Computed values

Pa4UOs3 (Im-3m, #229) / r²SCAN / cell volume per atom 20.4 A^3/atom
LuAlF6 (Cmmm, #65) / r²SCAN / cell volume per atom 13.7 A^3/atom
GdRuO3 (Pnma, #62) / r²SCAN / cell volume per atom 11.7 A^3/atom
Sr3ZnPtO6 (R-3c) / r²SCAN / cell volume per atom 13.6 A^3/atom; vs experiment: volume = 13.65 Å³/atom (293 K, diffraction)
K3PdAs (Cmcm, #63) / GGA-PBE / cell volume per atom 33.5 A^3/atom
Ti2RuO6 (P42/mnm) / r2SCAN+U / cell volume per atom 10.6 A^3/atom
CaCo2SbO6 (R3, #146) / r²SCAN / cell volume per atom 11.2 A^3/atom
TlAgI4 (C2, #5) / GGA-PBE / cell volume per atom 66.3 A^3/atom
MnCr2TcO6 (R3, #146) / r2SCAN+U / cell volume per atom 10.4 A^3/atom
Bi2TeSe2 (Pnma) / r2SCAN+rVV10 / cell volume per atom 30.5 A^3/atom; vs experiment: Bi2TeSe2 (R-3m): volume = 29.43 Å³/atom (diffraction)
Na5Al2P (P-6m2, #187) / LAK / cell volume per atom 22.8 A^3/atom
VCl2 (Pnnm, #58) / r²SCAN / cell volume per atom 20.9 A^3/atom
KAu2Bi (Pmmn) / r²SCAN / cell volume per atom 29.8 A^3/atom
ThRh2Ge2 (I4/mmm, #139) / r²SCAN / cell volume per atom 18.1 A^3/atom
Ra5Ni5F29 (P1, #1) / r2SCAN+U / cell volume per atom 17.6 A^3/atom
Sr2Ac6O11 (R-3m, #166) / r²SCAN / cell volume per atom 18.3 A^3/atom
VMoCr2Ge (R3m, #160), non-spin-polarized / r²SCAN / cell volume per atom 12.9 A^3/atom
ScNiAl2 (Pnma, #62) / GGA-PBE / cell volume per atom 16.1 A^3/atom
Y2AgAu (Fm-3m) / r²SCAN / cell volume per atom 23.3 A^3/atom
Rb2NiO3 (P-1, #2) / r2SCAN+U / cell volume per atom 19.1 A^3/atom
CrFeGe3 (P-4c2, #116) / r²SCAN / cell volume per atom 14.7 A^3/atom
KZnAs (P-6m2, #187) / GGA-PBE / cell volume per atom 27.4 A^3/atom; vs experiment: KZnAs (P63/mmc): volume = 26.43 Å³/atom (diffraction)
Ba2BiFeO6 (Fm-3m) / r2SCAN+U / cell volume per atom 14.1 A^3/atom
TlYF6 (Amm2, #38) / r²SCAN / cell volume per atom 11.9 A^3/atom
Cs2TlCuF6 (Cmmm, #65) / r2SCAN+rVV10 / cell volume per atom 17.8 A^3/atom
KScSnO4 (Pm, #6) / r²SCAN / cell volume per atom 15.8 A^3/atom
CsAu4Ge (Cmcm, #63), non-spin-polarized / r²SCAN / cell volume per atom 24.0 A^3/atom
KSrGdWO6 (F-43m) / r²SCAN / cell volume per atom 14.5 A^3/atom
K2ThI6 (P-31m, #162) / r2SCAN+rVV10 / cell volume per atom 47.9 A^3/atom
Hf3Ta2Si3B (P63/mcm) / r²SCAN / cell volume per atom 15.7 A^3/atom
RbGeCl3 (P21/m) / GGA-PBE / cell volume per atom 34.5 A^3/atom; vs experiment: volume = 30.86 Å³/atom (diffraction)
WF3 (R-3, #148) / r2SCAN+U / cell volume per atom 14.7 A^3/atom